Benchmark for LiBa2OsO6 (Fm-3m)

Volume: calculated: PBEsol 13.04 Å³/atom; r²SCAN+U 13.3 Å³/atom; PET-OMat-S (machine-learned potential) 13.78 Å³/atom; PET-OMAD-S (machine-learned potential) 12.99 Å³/atom; r2SCAN 13.28 Å³/atom; PBE 13.58 Å³/atom | measured: 13.31 Å³/atom (diffraction)
Lattice constant a: calculated: LDA 7.979 Å; PBEsol 8.049 Å; PBE 8.182 Å; r2SCAN 8.092 Å | measured: 8.079 Å (10 K, time-of-flight neutron powder diffraction); 8.105 Å (double perovskite); 8.083 Å (90 K, time-of-flight neutron powder diffraction); 8.101 Å (time-of-flight neutron powder diffraction)
Curie-Weiss temperature: calculated: r2SCAN 197 K | measured: -40 K (double perovskite); -40.5 K (from the magnetic susceptibility)